With vdW-DF3-opt1, we obtain for CsHgCoH6 (P312) (at 3 GPa) a V/N of 12.4 Å^3/atom.
Calculations on BaIrAlO6 (P312) with r²SCAN yield a V/N of 14.3 Å^3/atom.
Calculations on MoAs<sub>2</sub> (C2/m) ((001) in-plane biaxial strain of +1.2%) with r²SCAN yield a V/N of 17.3 Å^3/atom. When unstrained MoAs2 (C2) is measured, the volume is 16.77 Å³/atom (diffraction).
With PBEsol, we obtain for Bi<sub>3</sub>Sb<sub>2</sub>Se (Immm) a V/N of 30.0 Å^3/atom.